Volume: theory against experiment

NaH2As3O9 (P-1). Measurements give 11.56 Å³/atom (diffraction). Calculations give 11.55 Å³/atom with r²SCAN, 12.4 Å³/atom with SevenNet-l3i5 (machine-learned potential), 11.77 Å³/atom with SevenNet-l3i5+D3(BJ) (machine-learned potential), 11.72 Å³/atom with PBEsol and 11.32 Å³/atom with r²SCAN+rVV10.

V2Al5Ge5 (Cmcm). Measurements give 16.61 Å³/atom (293 K, diffraction). Calculations give 16.73 Å³/atom with PBE, 16.36 Å³/atom with r²SCAN and 16.17 Å³/atom with PBEsol.

farringtonite-type Co3(PO4)2. Experiment gives 11.17 Å³/atom (diffraction) and 12.29 Å³/atom (diffraction). Calculations give 12.42 Å³/atom with HSE06, 12.13 Å³/atom with r²SCAN+U+rVV10, 12.32 Å³/atom with r²SCAN+U and 12.7 Å³/atom with PBE+U.

CaPd3O4 (Pm-3n). Experiment gives 11.86 Å³/atom (diffraction). Calculations give 11.95 Å³/atom with r²SCAN and 12.3 Å³/atom with PBE.